Calculations on FeNiO3 (R-3) (+2% biaxial strain in the (10-10) plane, other dimensions held) with PBE yield a magnetic moment per atom of 0.00 μ_B/atom.
With WC, we obtain for PdCoGe4 (R-3m) (at 10 GPa) a density of states N(E) averaged over approximately E<sub>F</sub> ± 0.2 eV of 0.315 states/eV per atom.
Calculations on InGa<sub>2</sub>N<sub>2</sub>As (#8) with PET-MAD-S 1.6 (machine-learned potential) (remark: without LO-TO splitting) yield a highest optical phonon frequency at Γ of 599 cm-1.
With rev-vdW-DF2, we obtain for ScGe2SbTe5 (P3m1) a volume of 29.1 A^3/atom.
Calculations on L11 NiCu (#166) ((0001) plane strained biaxially by -3.6%) with EAM (force field) yield an E<sub>strained</sub> − E<sub>unstrained</sub> of 36.51 meV per atom and an avg. in-plane stress (+ = tension) of -15.59 GPa.
With PET-OMat-S (machine-learned potential), we obtain for TiMoVN<sub>3</sub> (#44) an E<sub>f</sub> of -1.01 eV/atom.
With PBE, we obtain for CdMgZn<sub>2</sub>Se<sub>4</sub> (#111) ((110) plane strained biaxially by +1.6%) (remark: doubtful) a ⟨ε<sub>∞</sub>⟩ of 6.755 and an isotropically averaged refractive index n(λ → ∞) of 2.599.
With PET-OMat-S (machine-learned potential), we obtain for TiZrGeSi<sub>3</sub> (#21) an E<sub>f</sub> of -0.49 eV/atom.
Calculations on rutile VO<sub>2</sub> (#136) with PBEsol yield a volume of 9.6 A^3/atom. Measurements on VO2 (P42/mnm) find a volume of 9.77 Å³/atom (diffraction).
With revPBE, we obtain for Al<sub>3</sub>SbAs<sub>2</sub> (#44) a compression modulus of 58 GPa.
With LDA, we obtain for BiSbTe<sub>3</sub> (#12) (remark: doubtful) a density of states N(E) averaged over approximately E<sub>F</sub> ± 0.2 eV of 0.067 states/eV per atom.
With PBEsol, we obtain for an ultrathin sheet of NbSeI<sub>2</sub> (in-plane ε<sub>xx</sub> = ε<sub>yy</sub> = -2.4%) an ionization energy of 5.10 eV.
With PBEsol, we obtain for Cd4SSe2Te (P3m1) (remark: doubtful) an elastic modulus C<sub>44</sub> of 11.62 GPa, a Poisson's ratio from the Hill-averaged bulk and shear moduli of 0.387, a speed of sound (longitudinal, polycrystalline) of 3.464 km s⁻¹, a transverse elastic wave velocity in the polycrystal of 1.487 km s⁻¹ and a Debye temperature derived from elastic moduli of 163.3 K.
With vdW-DF-cx, we obtain for WSSe (#187) a hole conductivity effective mass (directional harmonic mean) of 0.727 m₀.
With PBEsol, we obtain for K<sub>2</sub>TaNbO<sub>6</sub> (#123) (remark: doubtful) a smallest separation between any niobium atom and another atom of 1.992 Å.
With PET-MAD-S 1.6 (machine-learned potential), we obtain for Li<sub>5</sub>NaCl<sub>6</sub> (#12) an E<sub>f</sub> of -2.08 eV/atom.
With PET-OMAD-S (machine-learned potential), we obtain for In<sub>7</sub>GaP<sub>4</sub>As<sub>4</sub> (#25) a volume of 26.1 A^3/atom.
With PBEsol, we obtain for TbCuIn (#189) ((0001) plane strained biaxially by -2.25%) a volume of 20.2 A^3/atom.
With PBE, we obtain for S (#152) a density of 1.647 g/cm3, an average nearest-neighbor distance of 2.081 Å, an a-axis length of 5.031 Å, a unit-cell parameter c of 4.422 Å and a mean S-site bond distance (CN = 2) of 2.081 Å. In experiments on S (Fddd), the density is 2.04 g/cm³.
Calculations on 2H-WTe2 (P63/mmc) with rVV10 yield an a-axis length of 3.606 Å, a unit-cell parameter c of 14.29 Å, a density of 9.060 g/cm3 and an average nearest-neighbor distance of 2.774 Å. In experiments on WTe2 (orthorhombic, Pmn21), the density is 9.43 g/cm³ (298 K).
Calculations on rock-salt GeS (Fm-3m) with GW (G0W0 from PBEsol) (remark: doubtful: the gap is so narrow that the bands may be crossed or inverted) yield a calculated smallest direct gap of 0.117 eV. Measurements on GeS (Pnma) find a smallest direct gap of 1.6 eV (single crystal, room-temperature absorption).
Calculations on CuAu-ordered In<sub>0.5</sub>Ga<sub>0.5</sub>Sb ((001) plane strained biaxially by +1%) with LDA yield a lowest optical phonon frequency at Γ (imaginary shown as negative) of 43.50 cm-1.
With PBE, we obtain for Nb3Mo5N8 (Cm) (+1.6% uniaxial strain along [100]) an a-axis length of 10.15 Å, a unit cell dimension b of 5.769 Å, a unit-cell parameter c of 5.717 Å, a density of 8.639 g/cm3, an average nearest-neighbor distance of 2.188 Å and a minimum distance from N to its nearest neighbors of 2.172 Å.
With PBE, we obtain for ordered Sn<sub>0.5</sub>Si<sub>0.5</sub>O<sub>2</sub> (#51) a density of 2.579 g/cm3, an average nearest-neighbor distance of 1.719 Å, an a-axis length of 5.577 Å, a unit cell dimension b of 5.751 Å, a unit-cell parameter c of 8.465 Å and a mean Sn-site bond distance (CN = 4) of 1.914 Å.
Calculations on LiBiTi<sub>2</sub>O<sub>6</sub> (#146) with SevenNet-0 (machine-learned potential) yield a volume of 11.8 A^3/atom.
With PBE, we obtain for AuC<sub>6</sub> (#191) (3 GPa) (remark: doubtful: it relaxed to a cell whose proportions differ from the given one's by over 8%) a density of states N(E) averaged over approximately E<sub>F</sub> ± 0.2 eV of 0.196 states/eV per atom.
Calculations on alpha-MnTe with LDA yield a magnetic moment per atom of 0.00 μ_B/atom.
Calculations on CuZrWO<sub>6</sub> (#102) ((110) plane strained biaxially by -1%) with PBEsol (remark: doubtful) yield a magnetic moment per atom of 0.11 μ_B/atom.
Calculations on Zr<sub>3</sub>VO<sub>8</sub> (#221) (2 GPa) with LDA yield a density of states N(E) averaged over approximately E<sub>F</sub> ± 0.4 eV of 0.213 states/eV per atom, a degree of spin polarisation around E<sub>F</sub> of 99.45 % and a largest on-site spin moment of 1.022 μ_B.
Calculations on B2 MgAg (Pm-3m) with PBEsol yield a volume of 17.7 A^3/atom. Experimentally, it has a volume of 17.64 Å³/atom (diffraction).
Calculations on ordered In<sub>0.2</sub>Ga<sub>0.8</sub>As (#119) with PBEsol yield an a-axis length of 4.061 Å, a unit-cell parameter c of 28.80 Å, a density of 5.371 g/cm3 and an average nearest-neighbor distance of 2.475 Å.
Calculations on FeCuZn<sub>4</sub> (#191) with PBE yield a volume of 13.6 A^3/atom.